Calculated properties

* Zr5VN6 (P-3m1): r2SCAN (remark: not the ground state; doubtful) formation energy -1.77 eV/atom
* NaPbTlBr6 (P312): LDA (remark: doubtful: it includes the strain energy of another functional's geometry) formation energy -1.09 eV/atom
* B2 NiMn, under uniaxial strain of +1.5% in the [111] direction: MACE-MPA-0 (machine-learned potential) volume 12.7 Å³/atom [lab value: unstrained NiMn (Pm-3m): volume = 13.23 Å³/atom (diffraction)]
* BaLaZn2Ge2 (P-3m1, no. 164), at the lattice parameters of BaLaZn2Si2: r2SCAN resistivity at 300 K 104.2 μΩ cm
* WRuAl2 (I4/mmm, no. 139): HSE06 density of states within about 0.2 eV of the Fermi level 0.502 states/eV per atom, mean Fermi velocity 7.160 10⁵ m/s
* GaSc2AlN4 (Pmmm, no. 47): LDA (remark: doubtful: it includes the strain energy of another functional's geometry) formation energy -1.56 eV/atom
* CaV2O6 (C2/m, no. 12): PBEsol mean electronic relative permittivity 3.939, long-wavelength refractive index (mean over directions) 1.985
* SrAu2In (R-3m, no. 166): SCAN volume 24.9 Å³/atom
* RuRh3 (P63/mmc, no. 194): PBEsol resistivity from phonons at 300 K (in the basal plane) 14.01 μΩ cm, resistivity from phonons at 300 K (along c) 9.304 μΩ cm, electron-phonon coupling constant λ 0.491, electrons' mean free path at 300 K 4.396 nm
* 6H-SiC (P63mc, no. 186), ε_biax = -1% in the (10-10) plane: PBEsol+D3(BJ) energy relative to the unstrained cell 3.715 meV/atom, mean in-plane stress, positive in tension -5.792 GPa
* HfNbSe2Te2 (P-3m1), on the lattice of HfTiSe2Te2: r2SCAN+D3(BJ) lowest optical phonon at the zone centre (negative if imaginary) 27.57 cm⁻¹
* ZrSi2Ge (I4/mmm, no. 139), at the lattice parameters of ZrGa2Ge: r2SCAN density of states within about 0.2 eV of the Fermi level 0.501 states/eV per atom, mean Fermi velocity 6.371 10⁵ m/s, Drude plasma energy (mean over directions) 6.720 eV, Drude plasma energy (in the basal plane) 7.036 eV, Drude plasma energy (along c) 6.038 eV, resistivity times mean free path, ρλ (mean over directions) 8.995 10⁻¹⁶ Ω m²